We ran DFT (PBEsol) on As at the Se position in a sheet of FeSe (iron(II) selenide) (5.56% As) (remark: doubtful) and found that its work function is 4.44 eV. When rocksalt scandium mononitride [Fm-3m, #225] is calculated with r2SCAN meta-GGA, the volume is 11.4 Å³ per atom. In experiments on ScN (Fm-3m), the volume is 11.39 Å³/atom (diffraction). We ran DFT-LDA on hexagonal InS (indium monosulfide) [P63/mmc, #194] and found that its theoretical band gap is 0.55 eV. Experimentally, InS (orthorhombic, Pnnm) has a band gap of 1.9 eV. When trigonal As1 Ga3 Sb2 (11-20) [P3m1, #156] (8.5 Å film) is calculated with DFT (PBEsol), the ionization potential is 4.69 eV. When ilmenite LN is calculated with GW (G₀W₀@PBE), the theoretical band gap is 5.71 eV. When LiNbO3 (R3c) is measured, the band gap is 3.88 eV (UV absorption edge). When a neutral Sn vacancy in HfSn2GeO8 [Immm] (24-atom cell, from the pure elements) is calculated with MACE-MPA-0 (machine-learned potential), the defect formation energy is 10.78 eV. When a neutral O interstitial in 1T-palladium ditelluride (27-atom cell, Te-rich) is calculated with MACE-MPA-0 (machine-learned potential), the defect formation energy is -0.33 eV. We ran DFT-LDA on P substituting for S (site 3 of 3) in NbSn2S6 [P-3m1] (1 in 24) and found that its density of states within about 0.4 eV of the Fermi level is 0.225 states/eV per atom. We ran r2SCAN meta-GGA on a neutral In vacancy defect (site 1 of 2) in orthorhombic In2 N3 Sc1 [Cmc21, #36] (24-atom cell) and found that its net spin moment of the cell is 3 μB and its largest spin moment on one atom is 0.693 μB. We ran mBJ on orthorhombic Ge1 O8 Si1 Sn1 Zr1 [Pmmm, #47] and found that its mean electron mass is 0.53 electron masses. We ran r2SCAN meta-GGA on a thin film exposing the (110) face of ThSiO4 (thorium orthosilicate) (about 13 Å thick) and found that its theoretical smallest direct gap is 4.821 eV. We ran HSE06@PBE on trigonal ordered In0.5Al0.5P (11-20) [P3m1, #156] (18.0 Å film) and found that its theoretical smallest direct gap is 2.309 eV. As measured, In0.5Al0.5P (alloy, F-43m) has a smallest direct gap of 2.61 eV (film, 6e+17 carriers per cm³, p-type cladding layer in laser structure, photoreflectance). We ran PW91 on Ir4C [Pm-3m] and found that its theoretical band gap is 0.00 eV. We ran DFT (PBEsol) on an atomically thin sheet of monoclinic Hf1 Pt1 S2 Se2 [Pm, #6] (1 layer) (remark: doubtful) and found that its ionization potential is 5.71 eV. We ran r2SCAN meta-GGA on Ga at the Ge position in rhombohedral ordered RuGe0.25Si0.75 [R3, #146] (1 in 4) and found that its lattice constant a is 6.675 Å, its lattice constant c is 8.309 Å, its mean distance from the doped site to its 13 nearest neighbours is 2.737 Å and its change in volume per atom is -0.085 %. We ran PET-MAD-S 1.6 (machine-learned potential) on orthorhombic F1 H1 Hf1 Te1 [Pmmm, #47] and found that its volume is 22.7 Å³ per atom.